Calculated properties

- K5Na7O6 (space group C2, no. 5): HSE06 computed direct gap E_g^dir 3.26 eV
- TmPaTc2 (space group Fm-3m, no. 225): r2SCAN formation energy from the elements -0.24 eV per atom
- YAuSn (space group P63mc, no. 186): r2SCAN ρ 9.51 g/cc, E_hull (compound itself excluded from the hull) 51 meV atom⁻¹, crystal binding energy relative to isolated atoms 4.51 eV per atom, density of states at the Fermi energy 0.12 per eV per atom
- CoRuF6 (space group R-3, no. 148): PBE maximum magnetic moment on an individual atom 2.61 μB, μ_0M 0.54 T, abs((N_↑ − N_↓)/(N_↑ + N_↓)) at E_F 100 %, energy by which FM order is favored over the best competing order 12 meV per magnetic atom
- K2AgF4 (space group P21/c, no. 14): r2SCAN average volume per atom 17.3 Å³/atom [measured: K2AgF4 (Cmce): volume 17.95 Å³/atom (200 K, diffraction)]
- Au2V2F15 (space group P-1, no. 2): r2SCAN+U formation energy from the elements -2.15 eV per atom
- CsNbBr3 (space group P63/mmc, no. 194): r2SCAN+rVV10 formation energy from the elements -1.40 eV per atom
- LiFePd2 (space group P4/mmm): r2SCAN ρ 8.45 g/cc, crystal binding energy relative to isolated atoms 3.87 eV per atom, density of states at the Fermi energy 0.57 per eV per atom
- Cs2Tl7F9 (space group R3, no. 146): r2SCAN average volume per atom 23.8 Å³/atom
- Mg4ZnO5 (space group I4/m, no. 87), without spin polarization: r2SCAN computed band gap 4.11 eV
- Li2ZnI4 (space group I-4, no. 82): DD-r2SCANH with spin-orbit coupling bandgap difference (lowest direct − fundamental, DD-r2SCANH) 0.00 eV
- LiLuO2 (space group P21/c, no. 14), compare: structure: PBE equilibrium volume V_0 (GGA-PBE) 10.71 Å³/atom, formation energy ΔE_f at the Perdew–Burke–Ernzerhof level -2.858 eV per atom
- Li2Ti2O5 (space group P4/nmm, no. 129): HSE06 computed band gap 5.17 eV
- Rb3TaTe4 (space group Cmcm, no. 63), without spin polarization: r2SCAN+rVV10 ρ 4.59 g/cc, crystal binding energy relative to isolated atoms 3.54 eV per atom
- RbLuHfO4 (space group Pbcm, no. 57): HSEsol computed direct gap E_g^dir 5.51 eV, computed electronic band gap E_g with SOC included 5.35 eV, ρ 6.71 g/cc, E_hull (compound itself excluded from the hull) 34 meV atom⁻¹
- CsFeO2 (space group P41212, no. 92): r2SCAN+U maximum magnetic moment on an individual atom 3.67 μB, μ_0M 0.00 T, energy by which FM order is favored over the best competing order -355 meV per magnetic atom [measured: CsFeO2 (Pbca): ordered moment 3.9 μB (for Fe, neutron powder diffraction)]